Formula; Space group; Case; observed; Method; Remark; Result
CuTiHf; P4/mmm, tetragonal; -; -; BEEF-vdW; -; formation energy -0.11 eV per atom
TaAu; P4/nmm; 2 + 2 superlattice; -; DFT-LDA; -; density of states within about 0.4 eV of the Fermi level 0.810 states/eV per atom
Sn₂GaAg; P4/mmm, tetragonal; -; -; SCAN+rVV10; -; formation energy 0.15 eV per atom
VMnIrNi; Pmmm; +2% uniaxial strain along [100]; -; WC; doubtful; net magnetic moment 0.45 μB per atom
BC8 Si; -; under biaxial strain of +0.5% in the (111) plane; "Si (Si(III), cI16, Ia-3): a = 6.636 Å (metastable phase made under pressure); Si (Si-III (gamma), cubic, Ia-3): density 2.559 g/cm³ (metastable, after pressure release)"; r2SCAN meta-GGA; -; "lattice constant a 6.662 Å; density 2.524 g/cm³; mean distance to the nearest neighbour 2.318 Å; shortest distance from Si to its first shell of neighbours 2.316 Å; longest distance from Si to its first shell of neighbours 2.403 Å; strain normal to the (111) plane -0.214 %"
PtSSe; C2/m, monoclinic; -; -; DD-r²SCANH; -; computed band gap 1.16 eV
CuPN2; I-42d; -0.8% biaxial strain in the (110) plane; -; r2SCAN meta-GGA; without LO-TO splitting; highest zone-center phonon frequency 1028 cm⁻¹
w-AlN; -; [0001], [11̄00] shear strain component = +2.25%; unstrained AlN (2H, P63mc): band gap 6.2 eV (300 K); MS1; -; computed band gap 4.79 eV
Cd₇Se₄Te₃; R3m, rhombohedral; -; -; HISS; -; computed band gap 0.00 eV
AgPd₄Y; F4̄3m, cubic; -; -; HSE06 hybrid DFT; -; computed band gap 0.00 eV
InAl4SbAs4; Imm2; +1% biaxial strain in the (001) plane; -; DFT (PBEsol); -; volume 25.3 Å³ per atom
VRb₃O₄; P4̄3m, cubic; -; -; mBEEF; -; formation energy -2.28 eV per atom
Mg3ZnS2Te2; C2; -; -; PBEsol+D3(BJ)+U; -; mean electron effective mass 0.18 electron masses
rhombohedral NbKO₃; -; -; highest zone-centre phonon 600 cm⁻¹ (A1(TO) frequency); r2SCAN meta-GGA; without LO-TO splitting; highest zone-center phonon frequency 592 cm⁻¹
ZnVTi₂; P4/mmm, tetragonal; -; -; rSCAN; doubtful: it includes the strain energy of another functional's geometry; formation energy -0.09 eV per atom
AlZn₂Y₄Mg; R3̄m, rhombohedral; -; -; DFT-LDA; -; density of states within about 0.2 eV of the Fermi level 1.033 states/eV per atom
CuGeP₂; I4̄2d, tetragonal; -; -; vdW-DF3-opt2; -; density of states within about 0.2 eV of the Fermi level 0.494 states/eV per atom
AlScCO; P6₃mc, hexagonal; ε = +1.6% along [11̄00], all other strain components zero; -; PET-MAD-S 1.6 (machine-learned potential); -; "energy relative to the unstrained cell 3.069 meV/atom; uniaxial stress, positive in tension 5.144 GPa"
rutile SnO2; P42/mnm; -0.75% biaxial strain in the (100) plane; unstrained SnO2 (P42/mnm): volume 11.91 Å³/atom (diffraction); rigid-ion Morse (force field); -; volume 11.9 Å³ per atom
Mg₂SrP₂O₈; R3̄, rhombohedral; in the unit cell of BaMg₂P₂O₈; -; r2SCAN meta-GGA; -; computed band gap 5.99 eV
Hf₂Ge; I4/mcm, tetragonal; uniaxially strained by +1% along [110]; -; optB88-vdW; -; "density of states within about 0.2 eV of the Fermi level 0.349 states/eV per atom; energy relative to the unstrained cell 1.234 meV/atom; uniaxial stress, positive in tension 1.977 GPa"
ordered ScTe₀.₅S₀.₅; R3m, rhombohedral; under biaxial strain of -1% in the (112̄0) plane; -; vdW-DF; -; "mean Fermi velocity 2.440 10⁵ m/s; energy relative to the unstrained cell 2.159 meV/atom; mean in-plane stress, positive in tension -1.538 GPa"
In3Ga3S3TeSe2; P31m; -; -; r²SCAN+D3(BJ); -; computed band gap 0.86 eV
ordered Hg₀.₂₅Cd₀.₇₅O; Pmmm, orthorhombic; ε = +3% along [010], all other strain components zero; -; r2SCAN meta-GGA; without LO-TO splitting; highest zone-center phonon frequency 402 cm⁻¹